Computed values

DFT-LDA predicts that the neutral Rh vacancy in tetragonal Ti4RhCo [P4/mmm] (supercell size: 24 atoms, reference: pure elements) (remark: doubtful: it includes the strain energy of another functional's geometry) has an energy of formation of 2.98 eV. r²SCAN gives Ba2SrMnO6 [Fm-3m] (remark: doubtful: it includes the strain energy of another functional's geometry) a formation energy per atom of -2.40 eV atom⁻¹. When BiSb3Te6 (alloy, R-3m) is measured, the band gap is 0.17 eV (FTIR absorption edge). HSE predicts that monoclinic BiSb3Te6 [P21/m] has a calculated smallest direct gap of 0.776 eV. As measured, La2NiO4 (Cmce) has a volume of 13.47 Å³/atom (diffraction). PET-OMat-S (machine-learned potential) predicts that low-temperature orthorhombic La2NiO4 (remark: doubtful: it relaxed to a cell whose proportions differ from the given one's by over 8%) has an average volume per atom of 13.9 Å³ per atom. r²SCAN gives the (11-20) surface of Y2AsSb [P63/mmc] (10.4 Å film) an average nearest-neighbor distance ⟨d_NN⟩ of 2.885 Å, a slab thickness between the outermost nuclei of 8.773 Å and a minimum interatomic distance of 2.800 Å. OFR2 gives neutral antisite Cu on the Zn sublattice in hexagonal Hf3Cu2Zn3 [P-62m] (supercell size: 24 atoms, reference: pure elements) (remark: doubtful: it includes the strain energy of another functional's geometry) an energy of formation of 0.27 eV. SOGGA predicts that a (001) film of Ag4SnSe5 (thickness t ≈ 8 Å) has a calculated band gap of 0.00 eV. r²SCAN+SOC predicts that a neutral As vacancy (site 3 of 3) in Ca2Pt3CuAs4 [P-4m2] (30-atom cell, from the pure elements) (remark: doubtful: it includes the strain energy of another functional's geometry) has an energy of formation of 2.51 eV.